Task: estimate the r2SCAN meta-GGA result for Rb2KInBr4 in P2/m.
Answer: average electron effective mass 0.59 m_0

Task: estimate the r2SCAN meta-GGA result for In₅N₄As in Imm2, #44.
Answer: mass per unit volume 6.656 g/cm3, average nearest-neighbor distance 2.213 Å, length of lattice vector a 3.648 Å, lattice parameter b 18.58 Å, c-axis lattice parameter 5.189 Å and average In-site bond length (first coordination sphere) 2.189 Å

Task: estimate the r2SCAN+SOC result for AgTaNb2W4 in C2/m.
Answer: formation energy from the elements 0.2 eV atom⁻¹

Task: estimate the MS2 result for KCO3 in R-3c.
Answer: average volume per atom 18 Å³ per atom
Experiment gives KCO3 (P21/c) a volume of 14.96 Å³/atom (diffraction).